{"compound": "rock-salt SrTe", "space_group": "Fm-3m", "method": "HSE06", "calculated least direct gap [eV]": 3.29, "experiment": "smallest direct gap = 3.6 eV (optical spectroscopy)"}
{"compound": "V4Mn3Os intermetallic", "space_group": "Pmmm, #47", "method": "r2SCAN", "volume [Å³/atom]": 14}
{"compound": "monoclinic LiYO2", "space_group": "P2_1/c, #14", "method": "HSE06", "calculated least direct gap [eV]": 5.80}
{"compound": "strontium nickel hydride (SrNiH6)", "space_group": "R-3m, #166", "method": "the RPA on a reaction (on r2SCAN's orbitals)", "energy to give off H2 by the RPA [eV per molecule]": -0.29}
{"compound": "PtSbS", "space_group": "P2_13, #198", "method": "r2SCAN", "bulk modulus [GPa]": 109}
{"compound": "Mn5O8", "space_group": "C2/m", "method": "PBE0", "formation energy [eV/atom]": -1.8}
{"compound": "orthorhombic SrTcO3", "method": "r2SCAN", "shear modulus [GPa]": 80, "Young's modulus [GPa]": 210}
{"compound": "scheelite-type ZrGeO4", "method": "HSE06", "calculated band gap [eV]": 5.8}
{"compound": "Mg2GaSbN4", "space_group": "Pc, #7", "method": "r2SCAN", "magnetic moment [μB/atom]": 0.0}
{"compound": "Cd2ZnO3", "space_group": "Imm2", "method": "r2SCAN", "density [g/cm³]": 6.40, "energy above competing phases [meV/atom]": 77, "cohesive energy [eV/atom]": 3.33}
{"compound": "CaCu3Sn4O12", "space_group": "Im-3", "method": "r2SCAN+U", "magnetic moment [μB/atom]": 0.1}
{"compound": "Mo2Te3Se", "space_group": "P3m1", "system": "(10-15) surface", "method": "r2SCAN+rVV10", "remark": "may be polar", "surface energy [J/m2]": 0.9}